BaCoP2O7 (P-1): theory against experiment

### Volume
| source | value | notes |
|---|---|---|
| r²SCAN+U | 13.12 Å³/atom | calculated |
| PBE+U | 13.7 Å³/atom | calculated |
| lab | 12.73 Å³/atom | diffraction |